DFT results

Within MACE-MPA-0 (machine-learned potential), Sc2PdAl3 (R-3m) is found to have an elastic constant C44 of 62.80 GPa, a Poisson's ratio (Hill average) of 0.255, a longitudinal speed of sound in a polycrystal of 6.508 km/s, a transverse speed of sound in a polycrystal of 3.730 km/s and an elastic Debye temperature of 473.7 K. Within DFT (PBEsol), Ni2AuGa (P4/mmm) (+1.2% (001) biaxial strain) is found to have a density of states within about 0.2 eV of the Fermi level of 0.431 states/eV per atom, a mean Fermi velocity of 2.341 10⁵ m/s, an energy relative to the unstrained cell of 1.940 meV/atom and a mean in-plane stress, positive in tension of 2.073 GPa. Nb3WMo4 (P4/mmm) was studied in DFT (PBEsol) (remark: without LO-TO splitting), where its top optical phonon equals 259 cm-1. YCo2Ag (P4/mmm) was studied in WC (remark: doubtful: it includes the strain energy of another functional's geometry), where its energy of formation equals 0.17 eV/atom. Within DFT (PBEsol), LuScTi2O7 (C2) is found to have an energy of formation of -3.36 eV/atom. Ir2Cd3 (P-3m1) (in the Ir2In3 lattice) was studied in PET-OMat-S (machine-learned potential), where its lowest optical phonon at the zone centre (negative if imaginary) equals 67.41 cm⁻¹. Within SevenNet-l3i5 (machine-learned potential), SrMgO2 (P4/nmm) is found to have a lowest optical phonon at the zone centre (negative if imaginary) of 68.06 cm⁻¹. Within HSEsol+SOC, Ba2Zn3 (P-3m1) is found to have a calculated band gap of 0.00 eV. Within optB86b-vdW, PdAuAgIn (I-4m2) is found to have a density of states within about 0.2 eV of the Fermi level of 0.379 states/eV per atom and a mean Fermi velocity of 9.571 10⁵ m/s. cubic KTaO3 was studied in DFT (r2SCAN), where its density equals 7.006 g/cm³, its mean distance to the nearest neighbour equals 2.160 Å, its lattice constant a equals 3.990 Å and its mean distance from the K site to its 6 nearest neighbours equals 2.821 Å. As measured, it has a density of 7.012 g/cm³ (cubic perovskite) and a = 3.989 Å (perovskite, cubic, 298 K). Within PET-OMat-S (machine-learned potential), Hf6Al3C2N (C2/m) is found to have a volume of 16.4 Å³/atom. InSiCN (P3m1) was studied in PBEsol on HSE06 bands+SOC, where its electron mobility at 300 K (mean over directions) equals 833.6 cm²/(V s), its electron mobility at 300 K (in the basal plane) equals 679.0 cm²/(V s), its electron mobility at 300 K (along c) equals 1143 cm²/(V s), its hole mobility at 300 K (mean over directions) equals 53.36 cm²/(V s), its hole mobility at 300 K (in the basal plane) equals 57.16 cm²/(V s) and its hole mobility at 300 K (along c) equals 45.75 cm²/(V s). Within vdW-DF2, TaW4Ti (Cmm2) is found to have an energy of formation of -0.01 eV/atom. MgLaCuP2 (P3m1) (-2.4% (11-20) biaxial strain) was studied in DFT (PBEsol) (remark: doubtful), where its mean electronic relative permittivity equals 14.69 and its long-wavelength refractive index (mean over directions) equals 3.833. Within DFT (PBEsol), tetragonal ZrO2 (-1% (100) biaxial strain) is found to have an energy relative to the unstrained cell of 2.363 meV/atom and a mean in-plane stress, positive in tension of -3.120 GPa. Within DFT-LDA, ordered Sn0.25Ge0.75 (P3m1) (-2% uniaxial strain parallel to [11-20]) is found to have a volume of 24.7 Å³/atom. Within Stillinger-Weber (force field), CdHg2ZnS4 (Cm) is found to have a volume of 23.6 Å³/atom. Within DFT (r2SCAN), ZrMg2Ga (I4/mmm) (in the ZrIn2Ga lattice) (remark: without LO-TO splitting) is found to have a top optical phonon of 295 cm-1. Within DFT (PBEsol), PbMg3SSe3 (Pmm2) is found to have an energy of formation of -0.99 eV/atom. Within DFT (r2SCAN), K2Na2OSe (P4mm) (+0.8% (100) biaxial strain) is found to have a lowest optical phonon at the zone centre (negative if imaginary) of -40.65 cm⁻¹, a mean electronic relative permittivity of 3.379 and a long-wavelength refractive index (mean over directions) of 1.838. Within r2SCAN+D3(BJ), Sr5Ga (P4/mmm) (remark: doubtful: it includes the strain energy of another functional's geometry) is found to have an energy of formation of -0.13 eV/atom. Cs2K2CdP2 (R-3m) was studied in optB88-vdW, where its mean electron mass equals 0.30 m_e. Within DFT (r2SCAN), ordered Sc0.4Ga0.2Al0.4N (R3m) (remark: doubtful) is found to have a mean lattice thermal conductivity at 300 K of 9.239 W/(m K), a lattice thermal conductivity along the c axis at 300 K of 6.006 W/(m K) and a mean lattice thermal conductivity at 300 K with a single isotope of each element of 9.262 W/(m K). FeNiPt8 (P2/m) was studied in optB86b-vdW (remark: doubtful: it includes the strain energy of another functional's geometry), where its energy of mixing from FePt4 and NiPt4 in the R-3m structure equals -13.84 meV/atom. Mg3BeO4 (P63mc) was studied in BLYP, where its hole mass (harmonic mean over directions) equals 1.163 m_e. Within vdW-DF3-opt1, YIr2Al3 (P6/mmm) is found to have a volume of 17.0 Å³/atom. Within hybrid DFT (HSE06), L12 NiPt3 (Pm-3m) (remark: doubtful) is found to have a volume of 14.4 Å³/atom. Within DFT (PBEsol), Ag2LuGaSe4 (I-4) is found to have a shear modulus (Hill average) of 10.28 GPa, a Young's modulus (Hill average) of 29.08 GPa, an elastic constant C11 of 62.79 GPa, an elastic constant C12 of 50.70 GPa and an elastic constant C13 of 52.27 GPa. Ba2ScSbO6 (Fm-3m) (ε_biax = +2.25% in the (001) plane, all other strains zero) was studied in r2SCANh+SOC, where its calculated smallest direct gap equals 4.771 eV. When unstrained Ba2ScSbO6 (Fm-3m) is measured, the band gap is 4.2 eV (powder, diffuse reflectance). NaBC (P63/mmc) (+1.5% (0001) biaxial strain) was studied in DFT (PBEsol), where its energy relative to the unstrained cell equals 7.154 meV/atom and its mean in-plane stress, positive in tension equals 7.960 GPa. Within hybrid DFT (HSE06), Zr2TiN (P63/mmc) is found to have an energy of formation of -0.90 eV/atom. Within DFT (r2SCAN), In2Al3As2Sb3 (Imm2) is found to have an energy of formation of -0.33 eV/atom.